DFT results

formula, symmetry, case, method, calculated band gap Eg [eV], observed
AlB4N3As2, Cm, cell parameters taken from AlB4N3P2, DFT-PBE, 0.00, -
Al2PAs, Pmn21, -, DFT-HSE06, 2.14, -
Ta2WAl9, Fmmm, -, DFT-PBE, 0.00, -
ScInAlN3, I4mm, +1.5% biaxial strain in the (001) plane, DFT-PBEsol, 0.89, -
anatase-type tin dioxide, -, "biaxial ε∥ = +2.4%, (001) plane", PBE+D3, 1.27, SnO2 (P42/mnm): band gap = 3.6 eV (n-type)
Sc4InN5, R-3m, -0.5% uniaxial strain along [11-20], DFT (LDA), 0.28, -
TaW2, Fmmm, "+1.5% equibiaxial strain in (001), other strain components zero", DFT-r2SCAN, 0.00, -
TaWCo6, P-6m2, "-3.6% biaxial strain in the (11-20) plane, other dimensions held", DFT-PBEsol, 0.00, -
PbZrO3 (lead zirconate), P4mm, -, RPBE, 2.25, -
GeSn3O8, Immm, -, DFT-HSE06, 2.82, -
Ge2SiN4, I-42d, "uniaxially strained by +3% along [100], zero transverse strain", PBE+D3, 2.02, -
In2Ga2SSe3, -, "2D form, in-plane strain: -1.5%, biaxial", DFT-PBEsol, 1.88, -
MgZn5O6, P3m1, +2% uniaxial strain parallel to [1-100], DFT-PBEsol, 0.94, -
HfSiO4, F-43m, -, PBE0@PBE, 7.14, HfSiO4 (amorphous): band gap = 6.0 eV
Au2BiScO4, P-3m1, "biaxial ε∥ = +1.5%, (0001) plane", DFT-HSE06, 2.15, -
β-zinc metaphosphate, -, "uniaxially strained by +2% along [100], zero transverse strain", DFT (LDA), 4.73, -
MgCdCl4, -, 2D form, PW91, 4.43, -
AgNO2 (silver nitrite), Imm2, -, DFT-PBEsol, 1.17, -
α-cristobalite silica, -, -, DFT-HSE06, 7.40, SiO2 (phase not stated): band gap = 9.0 eV (indirect)
cubic cadmium fluoride, -, -1.5% uniaxial strain parallel to [110], HSE06@PBE, 5.11, "unstrained CdF2 (Fm-3m): band gap = 7.8 eV (an indirect gap, at an unstated temperature)"
CaZn2P2, P-3m1, -, HSE06@PBE, 1.57, -
CsLiMoS4, F-43m, -, DFT-PBE, 1.59, -
Co2AgPd, P2/m, +0.5% uniaxial strain parallel to [001], DFT-PBEsol, 0.00, -
AlTaO4 (aluminum tantalate), Cmmm, -, r²SCAN0, 4.51, -
h-boron nitride, P63/mmc, "uniaxially strained by +2% along [1-100], zero transverse strain", vdW-DF-cx, 3.06, "unstrained BN (hexagonal, P63/mmc): band gap = 5.95 eV (single crystal, direct, estimated from experiment)"
PdIrGe, P63/mmc, at 8 GPa, DFT-PBE, 0.00, -
AuAg2PdIn, R3m, "biaxial ε∥ = -1.2%, (0001) plane", r²SCAN+rVV10, 0.00, -
Cd2SnZnO4, Pmm2, -1.5% uniaxial strain parallel to [001], PBE+D3, 0.91, -
Cs3PtF5, P4/mbm, -, HSE06@PBE, 4.91, -
Fe6Co6PtNi, P4mm, -, DFT-PBEsol, 0.00, -
SnS2 (tin disulfide), I-42d, -, GW (G0W0@PBE), 2.92, SnS2 (phase not stated): band gap = 2.18 eV (bulk)
cubic pyrochlore yttrium pyrogermanate, -, -1.2% uniaxial strain parallel to [111], DFT-PBE, 3.05, -